Calculated properties

spinel MnS4Sc2 (uniaxial strain ε = -1.6% along [001]) was studied in SevenNet-0 (machine-learned potential), where its mean atomic volume equals 21.3 Å^3/atom. Experiment gives unstrained MnS4Sc2 (Fd-3m) a volume of 21.30 Å³/atom (diffraction).
Within MACE-MPA-0 (machine-learned potential), Pb2NbSnO6 (P4/mmm) (at 15 GPa) is found to have a mean atomic volume of 12.9 Å^3/atom.
Within PET-MAD-S 1.6+D3(BJ) (machine-learned potential), Br2Cl2NaSb (Pm, #6) (+1% isotropic strain within the (100) plane) is found to have a mean atomic volume of 29.5 Å^3/atom.
Within MACE-MPA-0 (machine-learned potential), MnS2 (Pa-3) (-2.25% uniaxial strain along [111]) is found to have a mean atomic volume of 13.6 Å^3/atom.
Within PBE+D2, NaCl-type cuprous iodide is found to have a mean atomic volume of 22.3 Å^3/atom. When CuI (F-43m) is measured, the volume is 27.74 Å³/atom (diffraction).
hafnium monocarbide (P63mc, #186) was studied in PBE, where its mean atomic volume equals 14.7 Å^3/atom.
Fe3LaSn2 (P6/mmm, #191) was studied in PBE, where its mean atomic volume equals 19.5 Å^3/atom.
antifluorite rubidium selenide (Fm-3m, #225) was studied in PBEsol, where its mean atomic volume equals 42.0 Å^3/atom. In experiments on Rb2Se (Fm-3m), the volume is 42.97 Å³/atom (diffraction).
Within PBE, H2TiZr (Pm, #6) (+1.5% isotropic strain within the (001) plane) is found to have a mean atomic volume of 11.8 Å^3/atom.
Si4TaTi3 (Pmmm, #47) (+1.6% isotropic strain within the (001) plane) was studied in LDA, where its mean atomic volume equals 14.4 Å^3/atom.
Within r2SCAN, α-tin is found to have a mean atomic volume of 35.3 Å^3/atom. Experiment gives it a volume of 34.19 Å³/atom (diffraction).
BiSbTe3 (R3m, #160) (under an applied pressure of 4 GPa) was studied in PET-MAD-S 1.6 (machine-learned potential), where its mean atomic volume equals 30.3 Å^3/atom.
Within GFN1-xTB (tight binding), 3R-MoSSe (R3m) (remark: doubtful: it relaxed to a cell whose proportions differ from the given one's by over 8%) is found to have a mean atomic volume of 18.8 Å^3/atom.
Within LAK, C4SiSn3 (P-43m, #215) (-0.8% isotropic strain within the (001) plane) is found to have a mean atomic volume of 14.7 Å^3/atom.
Al2Ga4P3As3 (P1) (-2% uniaxial strain along [010]) was studied in PBEsol, where its mean atomic volume equals 21.2 Å^3/atom.
Within r2SCAN, AsB2N (P-4m2, #115) is found to have a mean atomic volume of 9.6 Å^3/atom.